C4H2O2SCl2 (C2/c): calculated and measured properties

### Volume
| source | value | notes |
|---|---|---|
| r2SCAN+D4 | 14.99 Å³/atom | calculated |
| r2SCAN+rVV10 | 14.6 Å³/atom | calculated |
| experiment | 15.96 Å³/atom | 296 K, diffraction |